Simulation summary

LDA gives B1 RbCl a V/N of 32.5 Å³ per atom. In the lab, it shows a volume of 35.63 Å³/atom (diffraction).